Computed values

Q: What does r²SCAN give for palmierite-type Ba3Nb2O8 (R-3m)?
A: The E_f is -3.16 eV/atom.

Task: estimate the HSE06 result for ZrNBr (R-3m).
Answer: computed E_gap 2.39 eV

Task: estimate the r²SCAN result for Rb2TlPb3F9 (Amm2).
Answer: volumetric mass density 5.88 g/cm³ and energy of cohesion 3.83 eV/atom

Task: estimate the PBEsol result for WGeSi (P4/nmm).
Answer: 300 K nanowire resistivity for a square cross section 8 nm on a side 30.0 μΩ-cm

Task: estimate the r²SCAN result for Ca2MnZnSb2F2 (P-4m2) (remark: or more).
Answer: maximum eigenvalue of the hole effective-mass tensor 50 m₀

Q: What does r²SCAN give for Cs3PdF5 (Pnma)?
A: The volumetric mass density is 4.45 g/cm³, the energy relative to the most stable decomposition products is 12 meV atom⁻¹ and the energy of cohesion is 3.65 eV/atom.

Task: estimate the r²SCAN result for Rb3TlF4 (Pm-3m).
Answer: net spin moment 0.00 Bohr magnetons per atom

Q: What does r2SCAN+rVV10 give for CsSnVO4 (P6_3mc)?
A: The average volume per atom is 22.1 Å³/atom.

Q: What does PBEsol give for MgIr4Al3 (Im-3m)?
A: The net spin moment is 0.00 Bohr magnetons per atom.

Q: What does r²SCAN give for Y2Cu2In (P4/mbm)?
A: The E_f is -0.44 eV/atom.

Q: What does r²SCAN give for SmVO4 (P2_1/c)?
A: The shear modulus is 48 GPa.

Task: estimate the r²SCAN result for MgS2 (R-3m).
Answer: net spin moment 0.00 Bohr magnetons per atom

Task: estimate the r²SCAN result for Rh2CoGa (Fm-3m).
Answer: average volume per atom 13.1 Å³/atom

Q: What does HSE06 give for O-form P2O5?
A: The average volume per atom is 13.2 Å³/atom.
As measured, P2O5 (Fdd2) has a volume of 12.45 Å³/atom (diffraction).

Q: What does r²SCAN give for CoBeSi (P4/nmm)?
A: The average volume per atom is 11.0 Å³/atom.

Task: estimate the r2SCAN+D4 result for ThGeTe (I4/mmm).
Answer: net spin moment 0.00 Bohr magnetons per atom